Simulation summary

formula, space group, system, method, remark, result, observed
ordered Mg0.5Zn0.5Te, R3m, -, PET-OMAD-S (machine-learned potential), -, mean atomic volume 30.6 Å³ per atom, -
rhombohedral Sb, -, under 1.5 GPa, GGA-PBE, -, mean atomic volume 30.6 Å³ per atom, Sb (R-3m) at ambient pressure: volume = 30.14 Å³/atom (diffraction)
Cd2AsPTe6, Cm, uniaxial strain ε = -0.75% along [010], rev-vdW-DF2, -, mean atomic volume 32.7 Å³ per atom, -
Ta4NbHfC4, C2/m, -, PET-OMat-S (machine-learned potential), -, bulk elastic modulus 238 GPa, -
ordered Mg0.5Zn0.5Se, P3m1, uniaxial strain ε = -1% along [1-100], GGA-PBE, -, static relative permittivity 9.0, -
InGaNAs, R3m, under 2 GPa, GGA-PBE, -, mean density of states in a window of roughly ±0.2 eV centred on EF 0.103 states/eV per atom, -
PtFe, Pm-3m, -, GGA-PBE, not the ground state, mean atomic volume 14.4 Å³ per atom, PtFe (P4/mmm): volume = 13.80 Å³/atom (diffraction)
ZnSnPAs, P3m1, -, LDA, -, arithmetic mean of the Voigt and Reuss shear moduli 34.69 GPa; aggregate Young's modulus Y (VRH) 88.64 GPa; c11 129.5 GPa; c12 49.49 GPa; c13 26.32 GPa; c33 135.9 GPa, -